DFT results

hexagonal Sr₂Ag₂PAs in P6̄m2 (at p = 2 GPa) was studied in DFT-HSE06, where its (V − V0)/V0 equals -3.471 %.
Experimentally, unstrained ZnTe (F-43m) has a static permittivity of 10.1. Within DFT-r2SCAN, zinc telluride (+3% [110]/[001] shear strain) is found to have an εs of 10.5.